Al1 Bi1 O4 (Cmmm), neutral Al antisite on the Bi site, 24 atoms/cell
functional: HISS
calculated widest gap near the Fermi level: 2.578 eV
calculated gap between filled and empty levels: 2.336 eV
net spin moment of the cell: 2 μB
largest spin moment on one atom: 0.834 μB

Sb4 Se1 Te5 (R3m), Sn-for-Sb substitution (site 2 of 4), 1 of 16 replaced
functional: HSE06+D3(BJ)
calculated widest gap near the Fermi level: 0.423 eV
calculated gap between filled and empty levels: 0.000 eV

I3 Re1 (P2$_1$/m)
functional: LC-ωPBE
remark: doubtful: the cells may be in different spin or electronic states, so their differences needn't come from the stated change
calculated widest gap near the Fermi level: 5.387 eV
calculated gap between filled and empty levels: 5.387 eV

Pt1 S1 Se1, sheet
functional: HISS
calculated widest gap near the Fermi level: 2.400 eV
calculated gap between filled and empty levels: 2.400 eV

Ag1 Sc1 Se2 (P$\bar{3}$m1), Hf-for-Sc substitution, 1 of 9 replaced
functional: DFT-HSE06
calculated widest gap near the Fermi level: 1.413 eV
calculated gap between filled and empty levels: 0.000 eV

C6 Co1 Cs2 Li1 N6 (Fm$\bar{3}$m), neutral N antisite on the C site, 32 atoms/cell
functional: DFT (LDA)
remark: doubtful
calculated widest gap near the Fermi level: 0.997 eV

Au2 Ca1 Ge1 S2 Se2 (C2), Ga-for-Ge substitution, 1 of 4 replaced
functional: DFT-PBEsol
calculated widest gap near the Fermi level: 0.580 eV
calculated gap between filled and empty levels: 0.000 eV

Hf1 O6 Pb2 Ti1 (Cm), neutral Pb vacancy defect (site 2 of 2), 30 atoms/cell
functional: DFT-HSE06
calculated widest gap near the Fermi level: 3.874 eV
calculated gap between filled and empty levels: 0.000 eV

β-MgMoO$_4$ (C2/m), Au-for-Mo substitution (site 1 of 2), 1 of 4 replaced
functional: AM05
remark: doubtful
calculated widest gap near the Fermi level: 2.125 eV
measured: MgMoO4 (C2/m): optical gap = 4.97 eV (the energy at which the edge's Urbach tails converge, from 100 to 500 K, by optical absorption, on a single crystal)

Al1 As1 In4 P4 (I$\bar{4}$m2), Zn-for-In substitution (next to 4 P), x_Zn = 12.5%
functional: DFT-HSE06
calculated widest gap near the Fermi level: 1.486 eV
calculated gap between filled and empty levels: 0.000 eV

Cu1 Mn1 Se2 Tl1 (I$\bar{4}$m2)
functional: DFT-r2SCAN
remark: not the ground state
calculated widest gap near the Fermi level: 0.600 eV
calculated gap between filled and empty levels: 0.600 eV

Ba1 Mg1 O8 Si2 Sr2 (P$\bar{3}$m1), S-for-O substitution (6-fold site), 1 of 24 replaced
functional: DFT-HSE06
calculated widest gap near the Fermi level: 6.148 eV
calculated gap between filled and empty levels: 6.148 eV

Ge2 N2 O1 (Cm), Ag-for-Ge substitution, 1 of 12 replaced
functional: DD-RSH-CAM
remark: doubtful
calculated widest gap near the Fermi level: 2.761 eV

Ag2 Cd1 S2 Se2 Si1 (Fmm2)
functional: PBE0-1/3+SOC
calculated widest gap near the Fermi level: 2.788 eV
calculated gap between filled and empty levels: 2.788 eV

Pt3 S5 Te1, neutral S vacancy defect (site 3 of 5) in a sheet, 27 atoms/cell
functional: DFT-PBEsol
calculated widest gap near the Fermi level: 0.511 eV
calculated gap between filled and empty levels: 0.511 eV

Rb3 S2 Se2 Ta1 (Fmm2), neutral Rb vacancy defect (next to 4 S and 2 Se), 32 atoms/cell
functional: DFT-HSE06
remark: doubtful: the run may have ended in a false, metastable or unconverged electronic or spin state
calculated widest gap near the Fermi level: 3.174 eV
calculated gap between filled and empty levels: 0.000 eV

S4 Se3 Zn7 (Cm), neutral Se vacancy defect (site 3 of 3), 28 atoms/cell
functional: DD-r2SCANH
calculated widest gap near the Fermi level: 2.475 eV
calculated gap between filled and empty levels: 2.475 eV

F6 K1 P1 (R$\bar{3}$)
functional: DFT-HSE06
remark: doubtful
calculated widest gap near the Fermi level: 9.742 eV
calculated gap between filled and empty levels: 9.742 eV

orthorhombic MgSiN$_2$, Rh-for-Mg substitution, 1 of 8 replaced
functional: DD-r2SCANH
calculated widest gap near the Fermi level: 3.356 eV
calculated gap between filled and empty levels: 3.356 eV
net spin moment of the cell: 1 μB
largest spin moment on one atom: 0.752 μB
measured: undoped MgSiN2 (Pna21): band gap = 5.6 eV (X-ray emission and absorption)

Cd3Hg2Te5 (Cm), Cl substituting for Te (next to 4 Cd), 1 in 15
functional: DFT-r2SCAN
calculated widest gap near the Fermi level: 0.240 eV
calculated gap between filled and empty levels: 0.000 eV

wurtzite GaN, Re-for-Ga substitution, 1 of 18 replaced
functional: DFT-PBEsol
calculated widest gap near the Fermi level: 2.010 eV
calculated gap between filled and empty levels: 0.000 eV
measured: undoped GaN (P63mc): band gap = 3.39 eV (bulk)

Cs2 H4 Pt1 (P4$_2$/mnm), neutral Pt self-interstitial, 28 atoms/cell
functional: DFT-PBEsol
calculated widest gap near the Fermi level: 2.222 eV
calculated gap between filled and empty levels: 2.222 eV

Cd1 S7 Se1 Zn7 (Pm), neutral S self-interstitial, 32 atoms/cell
functional: DFT-HSE06
calculated widest gap near the Fermi level: 2.496 eV
calculated gap between filled and empty levels: 2.496 eV

alpha-Y$_2$NCl$_3$, neutral N vacancy defect, 24 atoms/cell
functional: DFT-HSE06
calculated widest gap near the Fermi level: 2.109 eV
calculated gap between filled and empty levels: 0.680 eV
net spin moment of the cell: 1 μB
largest spin moment on one atom: 0.098 μB

Ni$_2$SiO$_4$ spinel, Li-for-Si substitution, 1 of 4 replaced
functional: EV93
calculated widest gap near the Fermi level: 0.328 eV
calculated gap between filled and empty levels: 0.000 eV

Mo1 O12 Y6 (R$\bar{3}$), Se-for-O substitution (next to 4 Y), 1 of 36 replaced
functional: DFT-r2SCAN
calculated widest gap near the Fermi level: 1.703 eV
calculated gap between filled and empty levels: 1.703 eV

wurtzite BeO (P6$_3$mc), H-for-O substitution, 1 of 36 replaced
functional: DFT-r2SCAN
calculated widest gap near the Fermi level: 5.556 eV
calculated gap between filled and empty levels: 1.802 eV
measured: undoped BeO (P63mc): band gap = 10.4 eV

Ag1 C1 N1 O1 (P2$_1$/m)
functional: DD-r2SCANH
calculated widest gap near the Fermi level: 4.235 eV
calculated gap between filled and empty levels: 4.235 eV

wurtzite-stannite MgCu$_2$SiS$_4$, Ni-for-Si substitution, 1 of 4 replaced
functional: B1WC
calculated widest gap near the Fermi level: 1.671 eV
calculated gap between filled and empty levels: 0.000 eV
net spin moment of the cell: 2 μB
largest spin moment on one atom: 1.326 μB
measured: undoped MgCu2SiS4 (Pmn21): optical gap = 3.2 eV (at an unstated temperature, by diffuse reflectance)

In4GaAl2As7 (Cm)
functional: optPBE-vdW
calculated widest gap near the Fermi level: 0.254 eV
calculated gap between filled and empty levels: 0.254 eV

O6 Sr2 Ti1 Zr1 (I4/m)
functional: HSEsol
calculated widest gap near the Fermi level: 4.058 eV
calculated gap between filled and empty levels: 4.058 eV

Mg3Zn4S2Se5 (R3m)
functional: HSE12s
calculated widest gap near the Fermi level: 2.804 eV
calculated gap between filled and empty levels: 2.804 eV